{"formula": "YNiGa", "sg": "Pnma", "xc": "PBE", "magnetization M [μB/atom]": 0.00}
{"formula": "ordered BaCl₀.₄Br₁.₆", "sg": "P4/n", "xc": "HSE06@PBE", "calculated minimum vertical band gap [eV]": 5.619}
{"formula": "spinel MnCr2S4", "sg": "Fd-3m", "xc": "PBEsol", "remark": "not the ground state; without LO-TO splitting", "highest-frequency Γ mode without LO–TO splitting [1/cm]": 356}
{"formula": "galena (PbS)", "sg": "Fm-3m", "case": "started as rocksalt", "xc": "PBE", "Voigt–Reuss–Hill shear modulus [GPa]": 29.19, "Young's modulus E in the Hill approximation [GPa]": 73.60, "elastic modulus C11 [GPa]": 125.8, "elastic modulus C12 [GPa]": 14.00, "elastic modulus C44 [GPa]": 18.31, "Poisson's ratio from the Hill-averaged bulk and shear moduli": 0.261, "experimental value": "shear modulus = 27.9 GPa (isotropic average of measured elastic constants), Young's modulus = 70.2 GPa (rock salt, ultrasonic sound velocity), C11 = 127 GPa (galena, single crystal, 298 K), C12 = 29.8 GPa (galena, single crystal, 298 K), C44 = 24.8 GPa (cubic), Poisson's ratio = 0.276 (isotropic average of measured elastic constants)"}
{"formula": "LuAlTa₂O₈", "sg": "P2", "xc": "SevenNet-l3i5 (machine-learned potential)", "remark": "without LO-TO splitting", "highest-frequency Γ mode without LO–TO splitting [1/cm]": 802}
{"formula": "CoNi₃Si₈", "sg": "R-3m", "xc": "LDA", "density of electronic states g(E) within roughly 0.4 eV on either side of the Fermi level [states/eV per atom]": 0.205}
{"formula": "Y₂PtZn", "sg": "P4/mmm", "xc": "PW91", "calculated band-gap energy [eV]": 0.00}
{"formula": "zincblende AlSb", "xc": "GW (G0W0 from PBE)", "calculated minimum vertical band gap [eV]": 2.345, "experimental value": "smallest direct gap = 2.22 eV (300 K)"}
{"formula": "Ta₂CO", "sg": "P-6m2", "xc": "SevenNet-0 (machine-learned potential)", "elastic modulus C44 [GPa]": 36.30, "Poisson's ratio from the Hill-averaged bulk and shear moduli": 0.395, "polycrystalline P-wave velocity [km s⁻¹]": 4.611, "speed of sound (shear waves, polycrystal) [km s⁻¹]": 1.924, "elastic-constant Debye temperature TD [K]": 288.9}
{"formula": "Eu2SeTe", "sg": "P4/mmm", "xc": "MACE-MPA-0 (machine-learned potential)", "Voigt–Reuss–Hill shear modulus [GPa]": 26.21, "Young's modulus E in the Hill approximation [GPa]": 64.69, "elastic modulus C11 [GPa]": 73.08, "elastic modulus C12 [GPa]": 35.62, "elastic modulus C13 [GPa]": 12.15, "elastic modulus C33 [GPa]": 98.58}
{"formula": "HfTaNb₂N₄", "sg": "C2/m", "case": "-1% uniaxial strain along [100]", "xc": "PET-OMat-S (machine-learned potential)", "average volume per atom [Å³ per atom]": 11.2}
{"formula": "WCu", "sg": "P4/nmm", "xc": "PBE", "ρ_calc [g/cc]": 14.27, "mean distance to the closest neighbouring atom [Å]": 2.599, "cell parameter a [Å]": 3.212, "length of lattice vector c [Å]": 5.580, "mean W-site bond distance (CN = 14) [Å]": 2.855}
{"formula": "WPtS₄", "sg": "P-6m2", "case": "-1% biaxial strain in the (0001) plane", "xc": "PBE+D3(BJ)", "cell parameter a [Å]": 3.213, "length of lattice vector c [Å]": 11.95, "ρ_calc [g/cc]": 7.880, "mean distance to the closest neighbouring atom [Å]": 2.418, "smallest first-neighbour distance of tungsten [Å]": 2.421, "largest W–ligand distance in the first coordination shell [Å]": 2.421}
{"formula": "InGaAl₂P₄", "sg": "Pm", "case": "+6.75% shear strain between [001] and [100]", "xc": "LAK", "strain-induced change in total energy [meV atom⁻¹]": 12.88, "shear stress [GPa]": 2.725}
{"formula": "ordered In₁.₅Ga₀.₅O₃", "sg": "R3", "xc": "SCAN", "remark": "doubtful", "harmonic mean of the directional hole effective masses [mₑ]": 1.742}
{"formula": "PtCo₃GeSi₃", "sg": "Pm", "case": "+1.2% biaxial strain in the (001) plane", "xc": "vdW-DF-cx", "total DOS at the Fermi energy [states/eV per atom]": 0.366}